Computed values

| compound | space group | system | lab value | method | calculated minimum direct energy gap [eV] |
|---|---|---|---|---|---|
| BiSbSe3 | P21/m | - | - | MN15-L | 0.886 |
| ordered In0.5Al0.5N | No. 160 | +1.5% equibiaxial strain in (10-10) | In0.5Al0.5N (alloy, wurtzite, P63mc): optical gap 2.56 eV (film, sputtered on sapphire, degenerate n-type 10^20-10^21 cm-3, Burstein-Moss shifted) | vdW-DF-C09 | 0.781 |
| MgCd2Zn3S6 | No. 8 | - | - | LDA | 1.449 |
| BeZn3S4 | R3m | - | - | HSE06 | 3.859 |
| Be2F3I | No. 8 | - | - | LDA | 4.675 |
| GaAl3As4 | P3m1 | - | Ga0.25Al0.75As (alloy, F-43m): smallest direct gap 2.42 eV (300 K, Schottky barrier photoresponse) | rev-vdW-DF2 | 1.048 |
| CdZn5Se6 | No. 160 | cell parameters taken from CdZn5S6 | unstrained CdZn5Se6 (alloy, F-43m): band gap 2.43 eV (295 K, free-exciton photoluminescence) | r²SCAN+rVV10 | 1.891 |
| ThSF2 | Pmmn | - | - | HSE06 | 3.993 |
| BiSbTe2Br2 | Pm | - | - | optB88-vdW | 0.901 |
| CdSnSeO6 | No. 149 | - | - | PBEsol+D3 | 0.615 |
| MgCd5S6 | No. 146 | - | - | HISS+SOC | 2.987 |
| Ca4HgO5 | I4/m | - | - | LAK | 2.184 |